Calculated properties

matlockite-type lead fluorobromide / revPBE (remark: it relaxed far from the starting structure) / energy of formation -1.61 eV/atom
M-type hexaferrite BaFe₁₂O₁₉ / HSEsol / spin moment of Fe 3.97 μB / spin moment of O 0.39 μB; vs expt.: ordered moment 4.27 μB (single crystal, for Fe, 4 K, single-crystal neutron diffraction)
Ba3V2O8 in R-3m / r2SCAN0 / calculated least direct gap 6.80 eV; vs expt.: optical gap 4.0 eV (rhombohedral, fundamental absorption boundary, optical absorption)
Sr2Co2O5 in Ima2 / HSE / spin moment of Co 2.92 μB / spin moment of O 0.29 μB; vs expt.: ordered moment 3.12 μB (for Co, give or take 0.13, the larger of two, on the octahedral site, at 10 K, by neutron diffraction, on a powder)
mullite-type BiMn₂O₅ / r2SCAN+U / lattice constant a 7.562 Å / lattice constant b 8.555 Å / lattice constant c 5.785 Å; vs expt.: a = 7.53, b = 8.528, c = 5.754 Å (orthorhombic Pbam, phase P1 (magnetic ground state), 10 K, synchrotron powder XRD, on the paper's own axes)
EuPd₂Si₂ in #139 / r2SCAN+rVV10 / energy of formation -0.87 eV/atom
wurtzite cadmium sulphide / GGA-PBE (remark: the highest polar mode's) / TO phonon at Γ 220 cm⁻¹; vs expt.: zone-centre TO phonon 240 cm⁻¹
rock-salt hafnium nitride / OFR2 / lattice constant a 4.514 Å; vs expt.: a = 4.51 Å (cubic, powder)
tetragonal CsAuI3 perovskite in I4/mmm / HSE / calculated least direct gap 1.40 eV; vs expt.: band gap 1.31 eV
kesterite-type copper zinc germanium sulfide / r2SCAN+D4 / energy of formation -0.57 eV/atom
scheelite-type strontium molybdate in #88 / vdW-DF3-opt2 (remark: without LO-TO splitting) / top optical phonon 875 cm-1; vs expt.: highest zone-centre phonon 886 cm⁻¹ (powder, FT-Raman)
Ba4B11O20F in Cmc21 / HSE06+D3 / lattice constant a 18.736 Å / lattice constant b 10.629 Å / lattice constant c 8.570 Å; vs expt.: a = 18.811, b = 10.715, c = 8.603 Å (296 K, diffraction, on the paper's own axes)